Calculated properties

Within PBE+D3(BJ), the (110) surface plane of tetragonal silver thiogallate (12.0 Å thick) is found to have an electron affinity (EA) of 4.09 eV.

Within PBEsol+D3(BJ), an atomically thin sheet of indium monosulfide [C2/m] (N = 3 layers) is found to have an electron affinity (EA) of 3.98 eV.

Within PBE+D3(BJ), an atomically thin sheet of NbSe2Br2 [P-1] (N = 2 layers) (remark: doubtful) is found to have a hole eff. mass (directional harmonic avg.) of 3.547 m_e.

Within vdW-DF, Li4GeS3O [Cmc21] is found to have a hole eff. mass (directional harmonic avg.) of 0.914 m_e.

Within PET-OMat-S+D3(BJ) (machine-learned potential), LiCuCl2 [P3m1] is found to have an incompressibility of 44 GPa.

Within PET-OMat-S (machine-learned potential), NbCr3C4 [C2/m] is found to have a cell volume per atom of 9.4 Å^3/atom.

Cs2TiBrICl4 [I4mm] was studied in PET-MAD-S 1.6+D3(BJ) (machine-learned potential), where its incompressibility equals 15 GPa.

The neutral V_C defect (site 2 of 2) in Si4CGe3 [Pm] (relative to the pure elements, supercell of 32 atoms) was studied in AM05 (remark: doubtful: it includes the strain energy of another functional's geometry), where its ΔEf equals 0.16 eV.

Cd8S4Te3Se [P3m1] was studied in Stillinger-Weber (force field), where its C44 equals 27.40 GPa, its maximum zone-centre vibrational frequency of the computational cell equals 351.4 cm⁻¹, its ΔE_mix vs. P3m1 Cd2SSe and P3m1 Cd2STe equals 1.825 meV per atom, its Hill-averaged Poisson ratio equals 0.265, its longitudinal sound velocity vl (polycrystalline) equals 4.051 km s⁻¹ and its aggregate shear-wave velocity VS equals 2.290 km s⁻¹.

Within r²SCAN+rVV10, CaPb3I8 [P-3m1] is found to have an incompressibility of 14 GPa.

In2AlGaO6 [Cm] was studied in DFT (PBEsol), where its E_form equals -1.96 eV/atom.

Within HSE06 hybrid DFT, the (110) surface plane of thorium orthosilicate [I4_1/amd] (7.6 Å thick) is found to have a calculated electronic band gap of 5.67 eV.

Within DFT (PBEsol), Sr3TiMoO8 [R3m] (remark: doubtful) is found to have an electron band mass of 4.12 m_e.

Within vdW-DF-C09, ZrRuV [P-62m] (remark: doubtful: it includes the strain energy of another functional's geometry) is found to have an E_form of -0.15 eV/atom.

Within DFT-LDA, InGaSb2 [Cm] is found to have an E_form of -0.09 eV/atom.

The (010) surface of Al4P2AsSb [Cm] (10.1 Å film) was studied in DFT (PBE), where its calculated direct band gap equals 0.911 eV.

In2TeSe [R3m] was studied in PBE+D3(BJ), where its cell length a equals 4.174 Å, its lattice parameter c equals 25.36 Å, its D_calc equals 5.679 g/cm^3, its average nearest-neighbor distance equals 2.747 Å and its mean spacing of neighbouring layers equals 8.452 Å.

Within HSE06@PBE, the (100) surface of α-PbO2-type GeO2 [Pbcn] (6.5 Å film) is found to have a calculated direct band gap of 3.918 eV. Measurements on bulk GeO2 (rutile, P42/mnm) find a band gap of 4.68 eV.

The Sn_Bi defect in Li6SbBi [R-3m] (in-plane biaxial strain of -0.5%, (0001) orientation (pseudocubic {111}), 1-in-4 substitution) was studied in r²SCAN+rVV10 (remark: doubtful), where its calculated widest band gap in the vicinity of the Fermi level equals 0.459 eV.

Within LAK, Ti2CN [P4/mmm] is found to have a D(E) averaged from about 0.4 eV below to about 0.4 eV above EF of 0.282 states/eV per atom.

The (0001) surface plane of corundum-type vanadium(III) oxide (9.6 Å thick) was studied in AM05, where its D(E) averaged from about 0.2 eV below to about 0.2 eV above EF equals 0.581 states/eV per atom, its spin polarization near the Fermi level equals 52.29 % and its largest local spin magnetic moment μ_spin equals 2.023 μB.

Within DFT (PBE), the (010) surface plane of WMoC2S2 [Cm] (5.6 Å thick) (remark: doubtful: it includes the strain energy of another functional's geometry) is found to have a surface energy γ of -0.50 J m⁻².

Within DFT (PBE), LiH2OCl [Cmcm] is found to have an E_form of -1.37 eV/atom. In the lab, it shows a formation enthalpy of -712.5 kJ/mol (powder, 298.15 K, National Bureau of Standards evaluation of thermochemical measurements).

The neutral V_O defect (site 1 of 2) in LAO [I4/mcm] (relative to the pure elements, supercell of 40 atoms) was studied in SevenNet-0 (machine-learned potential), where its ΔEf equals 7.09 eV.